Simulation summary

[SevenNet-0 (machine-learned potential)] VRu3B (Pm-3m): atomic volume = 13.1 A^3/atom
[PBEsol] ordered Sr₀.₈Ba₀.₂Te (I4/mmm): low-frequency dielectric constant = 12.1
[PBEsol] ordered PdIn₀.₅Ga₀.₅ (P4/mmm): elastic modulus C44 = 48.57 GPa, Drude plasma energy ħω_p averaged over directions = 7.125 eV, Drude plasma frequency for light polarized in the basal plane = 7.354 eV, orientation-averaged ρλ product = 8.817 10⁻¹⁶ Ω m², resistivity–mean free path product in the basal plane = 8.122 10⁻¹⁶ Ω m², ρλ product along [001] = 10.64 10⁻¹⁶ Ω m²
[HISS] TiPt₅ (Cmmm): theoretical band gap Eg = 0.00 eV
[SevenNet-l3i5 (machine-learned potential)] TiMoNiAu (P4mm) (remark: doubtful: the cell is unstable against strain in DFT): G_VRH = 31.15 GPa, Young's modulus (Voigt–Reuss–Hill average) = 86.99 GPa, elastic modulus C11 = 166.6 GPa, elastic modulus C12 = 134.1 GPa, elastic modulus C13 = 123.4 GPa, elastic modulus C33 = 166.2 GPa
[PET-MAD-S 1.6 (machine-learned potential)] MgY₂Sc (P4/mmm): atomic volume = 28.6 A^3/atom
[HSE06] BeZn₄S₄Te (R3m): atomic volume = 20.5 A^3/atom
[PBEsol] antiperovskite Co₃InN: atomic volume = 10.9 A^3/atom
[r2SCAN] delafossite AgAlO₂ (R3̄m), -2.25% axial strain in the [11̄00] direction: lattice constant c = 18.42 angstrom, D_calc = 6.388 g/cm³, avg. NN distance rNN = 1.943 angstrom, shortest center-to-vertex distance in the O coordination polyhedron = 1.888 angstrom, distance from O to its farthest first-shell neighbor = 2.110 angstrom, mean ε_trans = 0.430 % [observed: unstrained AgAlO2 (3-layer polytype, R-3m): a = 2.89, c = 18.27 Å (powder)]
[PBEsol] Zr₄WCr (P4/mmm), constrained to the Ta₄WCr lattice: lowest ω_opt(Γ) (< 0 if imaginary) = 47.53 1/cm
[LDA] RbOsF6 (R-3m): maximum site-projected spin moment = 2.029 μB
[PBEsol] ordered Mo₀.₇₅W₀.₂₅N (P6̄m2), +0.8% axial strain in the [112̄0] direction: lowest ω_opt(Γ) (< 0 if imaginary) = 122.7 1/cm